{"formula": "MoNbN2", "sg": "P3m1", "xc": "PBEsol", "volumetric mass density [g cm⁻³]": 7.320, "⟨dNN⟩ [Å]": 1.954, "length of lattice vector a [Å]": 3.085, "lattice parameter c [Å]": 5.967, "average nearest-neighbor distance at the 4-coordinate Nb site [Å]": 2.046}
{"formula": "LiAgIn2", "sg": "F-43m", "xc": "PBEsol", "volumetric mass density [g cm⁻³]": 7.248, "⟨dNN⟩ [Å]": 2.948, "length of lattice vector a [Å]": 6.809, "average nearest-neighbor distance at the 8-coordinate Ag site [Å]": 2.948}
{"formula": "Hf2Si4C3Ge3", "sg": "P3m1", "xc": "PBEsol", "volumetric mass density [g cm⁻³]": 5.789, "⟨dNN⟩ [Å]": 2.133, "length of lattice vector a [Å]": 3.719, "lattice parameter c [Å]": 17.32, "mean distance between the Hf site and its first-shell neighbors [Å]": 2.152}
{"formula": "ordered Ba0.5Sr0.5Zr0.5Ti0.5O3", "sg": "F-43m", "case": "(001) in-plane biaxial strain of +1%", "xc": "r²SCAN", "volumetric mass density [g cm⁻³]": 5.607, "⟨dNN⟩ [Å]": 2.170, "distance from oxygen to the closest atom in its first coordination shell [Å]": 1.959, "maximum distance from O to its first-shell neighbors [Å]": 2.110, "out-of-plane strain ε⊥ for the (001) orientation [%]": -0.568}
{"formula": "Dy2O2Te", "sg": "I4/mmm", "xc": "PBE", "remark": "doubtful: the run may have ended in a false, metastable or unconverged electronic or spin state", "volumetric mass density [g cm⁻³]": 8.121, "⟨dNN⟩ [Å]": 2.502, "length of lattice vector a [Å]": 3.952, "lattice parameter c [Å]": 12.69, "average nearest-neighbor distance at the 4-coordinate Dy site [Å]": 2.256, "experiment": "a = 3.921, c = 12.39 Å (powder X-ray diffraction)"}
{"formula": "CaNaBO3", "sg": "C2/c", "xc": "r²SCAN", "volumetric mass density [g cm⁻³]": 2.764, "⟨dNN⟩ [Å]": 1.728, "length of lattice vector a [Å]": 5.098, "lattice parameter b [Å]": 9.514, "lattice parameter c [Å]": 6.198, "interaxial angle β in the conventional cell [°]": 103.0}
{"formula": "K2NiF4-type Rb2MgF4", "sg": "I4/mmm", "xc": "PBEsol", "volumetric mass density [g cm⁻³]": 4.005, "⟨dNN⟩ [Å]": 2.243, "length of lattice vector a [Å]": 4.048, "lattice parameter c [Å]": 13.72, "average nearest-neighbor distance at the 9-coordinate Rb site [Å]": 2.863, "experiment": "a = 4.055, c = 13.79 Å (K2NiF4 type)"}
{"formula": "Ta2O5", "sg": "Pbam", "xc": "LDA", "volumetric mass density [g cm⁻³]": 6.404, "⟨dNN⟩ [Å]": 1.842, "length of lattice vector a [Å]": 5.606, "lattice parameter b [Å]": 11.64, "lattice parameter c [Å]": 3.511, "shortest Ta–X distance (X any atom) [Å]": 1.801, "experiment": "Ta2O5 (rhombic): density = 8.2 g/cm³"}
{"formula": "rock salt VC", "sg": "Fm-3m", "xc": "PBE", "volumetric mass density [g cm⁻³]": 5.818, "⟨dNN⟩ [Å]": 2.079, "length of lattice vector a [Å]": 4.158, "average nearest-neighbor distance at the 6-coordinate V site [Å]": 2.079, "experiment": "density = 5.8 g/cm³ (NaCl type, X-ray density), a = 4.165 Å (B1)"}
{"formula": "Pb3NP", "sg": "Pm-3m", "xc": "PBEsol", "volumetric mass density [g cm⁻³]": 9.399, "⟨dNN⟩ [Å]": 2.654, "length of lattice vector a [Å]": 4.902, "average nearest-neighbor distance at the 2-coordinate Pb site [Å]": 2.451}
{"formula": "MoCrCaO6", "sg": "P312", "xc": "PBEsol", "volumetric mass density [g cm⁻³]": 4.311, "⟨dNN⟩ [Å]": 1.949, "length of lattice vector a [Å]": 5.043, "lattice parameter c [Å]": 4.966, "average nearest-neighbor distance at the 6-coordinate Cr site [Å]": 1.894}
{"formula": "Tl2ZnHfS4", "sg": "C2/m", "xc": "PBE", "volumetric mass density [g cm⁻³]": 6.837, "⟨dNN⟩ [Å]": 2.639, "length of lattice vector a [Å]": 15.16, "lattice parameter b [Å]": 3.696, "lattice parameter c [Å]": 6.810, "interaxial angle β in the conventional cell [°]": 96.37}
{"formula": "Zr2Ge2PF", "sg": "P4mm", "xc": "PBE", "volumetric mass density [g cm⁻³]": 6.069, "⟨dNN⟩ [Å]": 2.613, "length of lattice vector a [Å]": 3.634, "lattice parameter c [Å]": 7.825, "average nearest-neighbor distance at the 5-coordinate F site [Å]": 2.668}
{"formula": "ordered Ga0.8Al0.2Sb", "sg": "I-4m2", "xc": "PBE", "volumetric mass density [g cm⁻³]": 5.056, "⟨dNN⟩ [Å]": 2.692, "length of lattice vector a [Å]": 4.405, "lattice parameter c [Å]": 30.97, "average nearest-neighbor distance at the 4-coordinate Sb site [Å]": 2.692}
{"formula": "FeZrBa2O6", "sg": "Fm-3m", "xc": "PBE", "volumetric mass density [g cm⁻³]": 6.250}
{"formula": "NiCsP3O9", "sg": "R3", "xc": "PBE", "volumetric mass density [g cm⁻³]": 3.077, "⟨dNN⟩ [Å]": 1.680, "length of lattice vector a [Å]": 10.34, "lattice parameter c [Å]": 7.493, "average nearest-neighbor distance at the 9-coordinate Cs site [Å]": 3.187}
{"formula": "Ga2Pd", "sg": "I4/mcm", "xc": "PBE", "volumetric mass density [g cm⁻³]": 8.052, "⟨dNN⟩ [Å]": 2.672, "length of lattice vector a [Å]": 6.061, "average nearest-neighbor distance at the 10-coordinate Pd site [Å]": 2.690}
{"formula": "SnNbSr2O6", "sg": "Fm-3m", "xc": "PBE", "volumetric mass density [g cm⁻³]": 5.471, "⟨dNN⟩ [Å]": 2.205, "length of lattice vector a [Å]": 8.369, "average nearest-neighbor distance at the 6-coordinate Nb site [Å]": 1.991}
{"formula": "Si", "sg": "Ia-3", "xc": "PBE", "volumetric mass density [g cm⁻³]": 2.515, "⟨dNN⟩ [Å]": 2.337, "length of lattice vector a [Å]": 6.670, "shortest Si–X distance (X any atom) [Å]": 2.337, "experiment": "density = 2.559 g/cm³ (Si-III (gamma), cubic, metastable, after pressure release), a = 6.64 Å (dense form, cubic)"}
{"formula": "AlTiBi2O6", "sg": "P4/mmm", "xc": "PBEsol", "volumetric mass density [g cm⁻³]": 8.594, "⟨dNN⟩ [Å]": 2.067, "length of lattice vector a [Å]": 5.420, "lattice parameter c [Å]": 3.873, "average nearest-neighbor distance at the 12-coordinate Bi site [Å]": 2.720}
{"formula": "SrNbO3", "sg": "Imma", "xc": "PBE", "volumetric mass density [g cm⁻³]": 5.687, "⟨dNN⟩ [Å]": 2.162, "length of lattice vector a [Å]": 5.733, "lattice parameter b [Å]": 8.095, "lattice parameter c [Å]": 5.751, "average nearest-neighbor distance at the 6-coordinate Nb site [Å]": 2.036}
{"formula": "CuMnP", "sg": "P-62m", "xc": "PBE", "volumetric mass density [g cm⁻³]": 6.674, "⟨dNN⟩ [Å]": 2.332, "length of lattice vector a [Å]": 6.082, "lattice parameter c [Å]": 3.483, "average nearest-neighbor distance at the 4-coordinate Cu site [Å]": 2.318}
{"formula": "In3BN4", "sg": "P3m1", "xc": "PBEsol", "volumetric mass density [g cm⁻³]": 6.492, "⟨dNN⟩ [Å]": 1.930, "length of lattice vector a [Å]": 3.331, "lattice parameter c [Å]": 10.94, "average nearest-neighbor distance at the 4-coordinate B site [Å]": 1.859}
{"formula": "ordered IrNi3Ge0.5Si1.5", "sg": "Pm", "xc": "PBEsol", "volumetric mass density [g cm⁻³]": 10.61, "⟨dNN⟩ [Å]": 2.326, "length of lattice vector a [Å]": 5.168, "lattice parameter b [Å]": 3.729, "lattice parameter c [Å]": 7.254, "interaxial angle β in the conventional cell [°]": 90.36}